According to PBEsol, rhombohedral FeScO$_{3}$ in R32 (using the FeAlO$_{3}$ cell parameters) has a N(E) within ~0.2 eV of E$_{F}$ of 0.522 states/eV per atom, a DOS spin polarization near E$_{F}$ of -100 % and a maximum local spin moment of 0.822 μ_B. As measured, unstrained FeScO3 (R3c) has an ordered moment of 3.71 μB (for Fe, 5 K, neutron powder diffraction).
At the PBE level, rhombohedral Hf$_{4}$WC$_{5}$ in R-3m (+0.8% uniaxial strain parallel to [0001]) shows a N(E) within ~0.2 eV of E$_{F}$ of 0.194 states/eV per atom, an energy difference ΔE with respect to the unstrained lattice of 1.063 meV per atom and a uniaxial stress σ (positive in tension) of 3.741 GPa.
According to r²SCAN, body-centered cubic rubidium has a N(E) within ~0.2 eV of E$_{F}$ of 0.817 states/eV per atom, a Fermi-surface average of v$_{F}$ of 8.152 10⁵ m/s, an isotropically averaged Drude plasma energy of 3.882 eV and an orientation-averaged ρλ product of 25.64 10⁻¹⁶ Ω m². As measured, it has a plasma energy of 3.65 eV (from optical plasma edge, core polarisation neglected).
At the PBE level, tetragonal Sr$_{2}$TiNbO$_{6}$ in P4/mmm shows a N(E) within ~0.2 eV of E$_{F}$ of 0.202 states/eV per atom.
At the r²SCAN+rVV10 level, zincblende SnGe (remark: doubtful) shows a N(E) within ~0.2 eV of E$_{F}$ of 0.014 states/eV per atom.
According to PBEsol, rhombohedral Fe$_{4}$O$_{3}$S$_{3}$ in R32 (under 5 GPa) (remark: not the ground state) has a N(E) within ~0.2 eV of E$_{F}$ of 0.679 states/eV per atom, a DOS spin polarization near E$_{F}$ of -87.95 % and a maximum local spin moment of 1.229 μ_B.
At the PBEsol level, cubic LiCd in Fd-3m (using the LiAl cell parameters) shows a N(E) within ~0.2 eV of E$_{F}$ of 0.293 states/eV per atom and a Fermi-surface average of v$_{F}$ of 11.08 10⁵ m/s.
At the PBE level, Ga2PSb in R3m (-0.5% biaxial strain in the (0001) plane) shows a N(E) within ~0.2 eV of E$_{F}$ of 0.048 states/eV per atom, an energy difference ΔE with respect to the unstrained lattice of 0.590 meV per atom and a mean in-plane normal stress in the tension-positive convention of -0.641 GPa.
At the WC level, monoclinic Ru$_{2}$Pt$_{2}$GeSi$_{3}$ in Pm (remark: doubtful) shows a N(E) within ~0.2 eV of E$_{F}$ of 0.120 states/eV per atom.
According to PBEsol, monoclinic V$_{3}$Se$_{4}$ in C2/m ((001) plane strained biaxially by +2%) has a N(E) within ~0.2 eV of E$_{F}$ of 0.476 states/eV per atom, a DOS spin polarization near E$_{F}$ of 18.76 %, a maximum local spin moment of 1.701 μ_B, an energy difference ΔE with respect to the unstrained lattice of 6.966 meV per atom and a mean in-plane normal stress in the tension-positive convention of 3.454 GPa.
According to PBE, Sr2RhO2S2 in Imm2 (+2% biaxial strain in the (001) plane) has a N(E) within ~0.2 eV of E$_{F}$ of 0.532 states/eV per atom, a DOS spin polarization near E$_{F}$ of -55.67 %, a maximum local spin moment of 0.450 μ_B, an energy difference ΔE with respect to the unstrained lattice of 7.002 meV per atom and a mean in-plane normal stress in the tension-positive convention of 2.848 GPa.
According to PBEsol, an ultrathin sheet of vanadium(III) chloride (+3% in-plane biaxial strain) has a N(E) within ~0.2 eV of E$_{F}$ of 1.033 states/eV per atom, a DOS spin polarization near E$_{F}$ of 100 %, a maximum local spin moment of 1.812 μ_B, an energy difference ΔE with respect to the unstrained lattice of 4.108 meV per atom and an average in-plane stress (tensile positive) of 0.503 N/m.
According to LDA, orthorhombic PtSn$_{4}$ in Ccce ((001) plane strained biaxially by +0.75%) has a N(E) within ~0.2 eV of E$_{F}$ of 0.330 states/eV per atom, an energy difference ΔE with respect to the unstrained lattice of 0.946 meV per atom and a mean in-plane normal stress in the tension-positive convention of 0.979 GPa.
According to PBEsol, rhombohedral Li$_{2}$BiVS$_{6}$ in R-3 has a N(E) within ~0.2 eV of E$_{F}$ of 0.590 states/eV per atom.
At the PBEsol level, Co3PdMn2 in P3m1 (remark: doubtful) shows a N(E) within ~0.2 eV of E$_{F}$ of 1.186 states/eV per atom.
According to r²SCAN, NbGa3 in I4/mmm (at 15 GPa) has a N(E) within ~0.2 eV of E$_{F}$ of 0.124 states/eV per atom.
At the r²SCAN level, orthorhombic RhCu$_{3}$ in Cmmm shows a N(E) within ~0.2 eV of E$_{F}$ of 0.685 states/eV per atom and a Fermi-surface average of v$_{F}$ of 4.090 10⁵ m/s.
According to PBE, trigonal Ir$_{2}$Pd$_{2}$GeSi in P3m1 ((10-10) plane strained biaxially by +1.5%) has a N(E) within ~0.2 eV of E$_{F}$ of 0.555 states/eV per atom, an energy difference ΔE with respect to the unstrained lattice of 3.058 meV per atom and a mean in-plane normal stress in the tension-positive convention of 2.242 GPa.
At the revPBE level, trigonal Al$_{2}$Cu in P-3m1 (+1.5% axial strain along [1-100] at fixed cross-section) shows a N(E) within ~0.2 eV of E$_{F}$ of 0.250 states/eV per atom, a Fermi-surface average of v$_{F}$ of 10.32 10⁵ m/s, an energy difference ΔE with respect to the unstrained lattice of 1.458 meV per atom and a uniaxial stress σ (positive in tension) of 2.168 GPa.
At the LDA level, tetragonal CeLaCo$_{2}$Si$_{2}$ in P4mm ((001) plane strained biaxially by +1%) (remark: doubtful) shows a N(E) within ~0.2 eV of E$_{F}$ of 1.529 states/eV per atom and a DOS spin polarization near E$_{F}$ of -30.82 %.
According to PBEsol, trigonal Nb$_{2}$Mo$_{2}$CO$_{3}$ in P3m1 has a N(E) within ~0.2 eV of E$_{F}$ of 0.522 states/eV per atom.
At the LDA level, trigonal InBNSb in P3m1 shows a N(E) within ~0.2 eV of E$_{F}$ of 0.313 states/eV per atom.
At the PBE level, monoclinic Cr$_{3}$Te$_{4}$ shows a N(E) within ~0.2 eV of E$_{F}$ of 0.335 states/eV per atom, a DOS spin polarization near E$_{F}$ of 89.06 % and a maximum local spin moment of 3.376 μ_B. Experimentally, it has an ordered moment of 2.68 μB (monoclinic, single crystal, for Cr, 3 K, field-dependent magnetization M(H)).
At the PBEsol level, hexagonal Pt$_{2}$Ge in P6$_{3}$/mmc (under 10 GPa) shows a N(E) within ~0.2 eV of E$_{F}$ of 0.651 states/eV per atom.
At the PBEsol level, SrCuNiAs2 in I-4m2 (+1.5% biaxial strain in the (110) plane) shows a N(E) within ~0.2 eV of E$_{F}$ of 0.410 states/eV per atom, an energy difference ΔE with respect to the unstrained lattice of 2.313 meV per atom and a mean in-plane normal stress in the tension-positive convention of 1.469 GPa.
At the PBEsol level, rhombohedral HfZrN$_{2}$ in R-3m ((0001) plane strained biaxially by -2.25%) shows a N(E) within ~0.2 eV of E$_{F}$ of 0.290 states/eV per atom, a Fermi-surface average of v$_{F}$ of 8.376 10⁵ m/s, an energy difference ΔE with respect to the unstrained lattice of 18.50 meV per atom and a mean in-plane normal stress in the tension-positive convention of -11.55 GPa.
At the PBEsol+D3 level, rhombohedral In$_{2}$GaAlSe$_{6}$ in R3 (remark: doubtful) shows a N(E) within ~0.2 eV of E$_{F}$ of 0.013 states/eV per atom.
At the PBE level, orthorhombic PtPdGeSi in Pmn2$_{1}$ (+2% axial strain along [001] at fixed cross-section) shows a N(E) within ~0.2 eV of E$_{F}$ of 0.260 states/eV per atom, an energy difference ΔE with respect to the unstrained lattice of 3.941 meV per atom and a uniaxial stress σ (positive in tension) of 4.002 GPa.
According to vdW-DF-cx, IrCo3 in R-3m has a N(E) within ~0.2 eV of E$_{F}$ of 1.434 states/eV per atom, a Fermi-surface average of v$_{F}$ of 2.820 10⁵ m/s, a DOS spin polarization near E$_{F}$ of -23.22 % and a maximum local spin moment of 1.637 μ_B.
At the rVV10 level, trigonal Ga$_{2}$NP in P-3m1 shows a N(E) within ~0.2 eV of E$_{F}$ of 0.366 states/eV per atom and a Fermi-surface average of v$_{F}$ of 8.219 10⁵ m/s.
At the revTPSS level, WB4 in Immm shows a N(E) within ~0.2 eV of E$_{F}$ of 0.079 states/eV per atom.
At the PBE level, tetragonal MgPbF$_{6}$ in P4/mmm (remark: doubtful) shows a N(E) within ~0.2 eV of E$_{F}$ of 0.374 states/eV per atom.